Computed values

Task: estimate the HSE06+D3(BJ) result for a substitutional Se impurity at the S site (Se_S) in In1 S1 Sb1 (space group C2/m, no. 12) (1 in 12).
Answer: calculated width of the largest electronic gap close to EF 1.454 eV and calculated energy gap between occupied and unoccupied states 1.454 eV

Q: What does HSE06+D3(BJ) give for a substitutional Cl impurity at the Te site (Cl_Te) in skippenite (Bi2Se2Te) (14.3% Cl)?
A: The calculated width of the largest electronic gap close to EF is 0.896 eV and the calculated energy gap between occupied and unoccupied states is 0.000 eV.
Experiment gives undoped Bi2Se2Te (alloy, R-3m) a band gap of 0.25 eV (ARPES at 10-80 K).

Q: What does HSE06@PBE give for the neutral O vacancy (V_O) (4-fold site) in Li2SiO3 (dilithium metasilicate) (space group Cmc21, no. 36) (36-atom cell)?
A: The calculated width of the largest electronic gap close to EF is 5.287 eV and the calculated energy gap between occupied and unoccupied states is 5.287 eV.

Task: estimate the HSE06 result for the neutral O vacancy (V_O) (4-fold site) in In2TiO5 (indium titanate) (space group Cmcm, no. 63) (32-atom cell).
Answer: calculated width of the largest electronic gap close to EF 2.452 eV and calculated energy gap between occupied and unoccupied states 2.452 eV

Q: What does HSE06 give for Al1 In1 N4 Sc1 Y1 (space group P2/m, no. 10)?
A: The calculated width of the largest electronic gap close to EF is 2.569 eV and the calculated energy gap between occupied and unoccupied states is 2.569 eV.

Q: What does evGW@r²SCAN give for a substitutional Se impurity at the O site (Se_O) (next to 4 Sc) in ScO2 (scandium dioxide) (space group C2/m, no. 12) (1 in 16)?
A: The calculated width of the largest electronic gap close to EF is 5.480 eV and the calculated energy gap between occupied and unoccupied states is 5.480 eV.

Q: What does HSE06 give for ordered Cd0.75Hg0.25S (space group Pm, no. 6)?
A: The calculated width of the largest electronic gap close to EF is 1.645 eV and the calculated energy gap between occupied and unoccupied states is 1.645 eV.

Q: What does TASK give for the neutral Al vacancy (V_Al) (site 3 of 5) in ordered In0.125Al0.875N (space group Cm, no. 8) (32-atom cell)?
A: The calculated width of the largest electronic gap close to EF is 2.509 eV and the calculated energy gap between occupied and unoccupied states is 0.769 eV.